First-principles data

Cs2PtCl4 (P4/mmm, tetragonal)
functional: DD-RSH-CAM
calculated largest gap near EF: 6.469 eV
calculated energy gap between occupied and unoccupied states: 6.469 eV

Ba3Rh7B2 (C2/m, monoclinic), V_B×, 36-atom cell
functional: r2SCAN+D3(BJ)+SOC
electronic DOS in a window of about ±0.4 eV centered on the Fermi energy: 0.859 states/eV per atom

Co2C (Pnnm, orthorhombic)
functional: MACE-MPA-0 (machine-learned potential)
polycrystalline shear modulus in the Voigt-Reuss-Hill approximation: 64.30 GPa
E_VRH: 171.0 GPa
νH: 0.330
polycrystalline P-wave velocity: 5.674 km/s
S-wave velocity of the polycrystalline material: 2.861 km/s
Debye temperature from elastic constants: 456.6 K

Zr2NiCu (P21/m, monoclinic), (001) surface, 17.8 Å film
functional: LDA
calculated bandgap: 0.00 eV

Sc5FeZn4 (P4/mmm, tetragonal)
functional: r2SCAN
unit cell dimension a: 3.258 Å
lattice parameter c: 16.71 Å

BaPdGe3, thin (100)-oriented layer, about 9 Å thick, with Pt for the outermost Pd
functional: r2SCAN
remark: doubtful
electronic DOS in a window of about ±0.2 eV centered on the Fermi energy: 0.385 states/eV per atom

Cu2ZnAlSe4 (I-42m, tetragonal), Ga_Al, 1 in 4
functional: SCAN+rVV10
electronic DOS in a window of about ±0.4 eV centered on the Fermi energy: 0.489 states/eV per atom

IrRh2Zn (I-4m2, tetragonal)
functional: PBEsol
K0: 266 GPa

Tl2CSe2S (Cc, monoclinic)
functional: LAK
remark: doubtful: it includes the strain energy of another functional's geometry
ΔHf: -0.12 eV/atom

HfTa2TiSe8 (Cm, monoclinic)
functional: HSE06+D3(BJ)
electronic DOS in a window of about ±0.4 eV centered on the Fermi energy: 0.309 states/eV per atom

BaPdSeS (P21/m, monoclinic)
functional: PBEsol
polycrystalline shear modulus in the Voigt-Reuss-Hill approximation: 16.18 GPa
E_VRH: 42.89 GPa
highest Γ-point phonon frequency of the simulation cell: 314.9 cm⁻¹
excess enthalpy over a mechanical mixture of Cmcm BaPdS2 and Cmcm BaPdSe2: 3.395 meV per atom
νH: 0.326
polycrystalline P-wave velocity: 3.321 km/s

BaPbCl4 (P4/mmm, tetragonal), (101) surface, 16.3 Å film
functional: rSCAN
remark: doubtful: it includes the strain energy of another functional's geometry
surface energy: 0.19 J/m^2

CaLu2Po4 (P2/m), neutral Lu vacancy (site 2 of 2), 28-atom cell, from the pure elements
functional: PBEsol
formation enthalpy: 3.96 eV

RuSnSe (P21/c, monoclinic), (001) surface, 8.8 Å film
functional: HSE06
remark: doubtful: it includes the strain energy of another functional's geometry
surface energy: 0.62 J/m^2

Mg5Zn3O8 (Pm, monoclinic), V_O× (site 3 of 8), 32-atom cell, from the pure elements
functional: r2SCAN
formation enthalpy: 5.39 eV

Ca5P8 (C2/m, monoclinic), K_Ca (site 1 of 3), 1 in 10
functional: r2SCAN+rVV10
remark: doubtful: it includes the strain energy of another functional's geometry
substitution energy E_sub: 2.89 eV

InAl3As4 (P3m1, trigonal), (11-20) surface, 8.2 Å film
functional: HSE06
calculated bandgap: 2.31 eV

TiPt2Al (P4/mmm, tetragonal), V_Ti×, 32-atom cell
functional: HSE06
electronic DOS in a window of about ±0.4 eV centered on the Fermi energy: 0.478 states/eV per atom

ScNi, thin (110)-oriented layer, about 9 Å thick, with Cu for the outermost Ni
functional: vdW-DF-C09
electronic DOS in a window of about ±0.2 eV centered on the Fermi energy: 0.929 states/eV per atom

YNbAsO (P4/nmm), neutral As vacancy, 32-atom cell
functional: r2SCAN
mean outward relaxation of the nearest neighbours around the defect: -0.041 Å
displacement d_max of the most displaced host atom: 0.062 Å

cubic perovskite CsCdCl3
functional: PET-OMAD-S (machine-learned potential)
average volume per atom: 28.2 Å³ per atom
observed: volume 28.12 Å³/atom (diffraction)

MgAgSn (I4/mmm, tetragonal), V_Mg×, 30-atom cell
functional: PBEsol
electronic DOS in a window of about ±0.4 eV centered on the Fermi energy: 0.374 states/eV per atom

Y4IrSi7 (P-6m2, hexagonal), middle pair
functional: r2SCAN
unit cell dimension a: 8.105 Å
lattice parameter c: 8.073 Å
minimum Ir–Ir separation: 4.037 Å

MnB2 (P6/mmm, hexagonal), V_Mn×, 24-atom cell, Mn-rich
functional: PBEsol
formation enthalpy: 1.54 eV